CoPdNi (space group No. 156), biaxially strained by -1.5% in the (11-20) plane by GGA-PBEsol -> magnetization M 0.90 μB/atom
LuFePt (space group No. 74), same cell size and shape as GdFePt by GGA-PBE -> magnetization M 0.81 μB/atom
NbMn (space group No. 65) by r²SCAN -> magnetization M 1.02 μB/atom
Ca3Ru2O7 (space group I4/mmm) by GGA-PBEsol (remark: doubtful) -> magnetization M 0.31 μB/atom
VPtS4 (space group P2/m), at 0.5 GPa by LDA -> magnetization M 0.18 μB/atom
Mn2AsPO8 (space group Pc) by PBE+U -> magnetization M 0.67 μB/atom
Cr3Fe3GaBi (space group No. 6), -1.5% strain applied along the [100] axis by GGA-PBEsol (remark: doubtful) -> magnetization M 0.78 μB/atom
CoFe3 (space group No. 123) by GGA-PBEsol -> magnetization M 2.27 μB/atom; vs observed: CoFe3 (phase not stated): saturation moment per atom 2.5 μB (approximate peak value of Fe-Co alloys near this composition)
ScMn6Sn6 (space group No. 191), collinear AFM, moments changing sign from one (0001) plane to the next by GGA-PBE -> magnetization M 0.00 μB/atom
FeNiCdZn (space group No. 25), (001)-plane biaxial strain: +2.4%, cell clamped out of plane by GGA-PBE -> magnetization M 0.76 μB/atom
MnFeCoSi (space group No. 216) by LDA -> magnetization M 0.90 μB/atom; vs observed: saturation moment per atom 0.925 μB (quaternary Heusler, Y-type (LiMgPdSn))
TaNbCo4 (space group R-3m), spins alternating (11-20) planes by r²SCAN -> magnetization M 0.01 μB/atom
R-phase bismuth ferrite, at a pressure of 8 GPa by PBEsol+U -> magnetization M 0.00 μB/atom; vs observed: BiFeO3 (perovskite): saturation moment per atom 0.01 μB (in a saturating field, 5 K, weak ferromagnetism of canted antiferromagnet, epitaxial film, SQUID magnetometry)
NbCo2Mo (space group No. 99), same cell size and shape as NbW2Mo by GGA-PBEsol -> magnetization M 0.14 μB/atom
EuMg2Sb2 (space group No. 164), at a pressure of 6 GPa by GGA-PBE -> magnetization M 1.40 μB/atom; vs observed: EuMg2Sb2 (trigonal CaAl2Si2-type, P-3m1) at ambient pressure: saturation moment per atom 1.4 μB (single crystal, in a saturating field, 1.8 K, isothermal magnetization up to 5.5 T)
fcc cobalt by LDA -> magnetization M 1.63 μB/atom; vs observed: saturation moment per atom 1.7 μB (fcc, bulk phase value)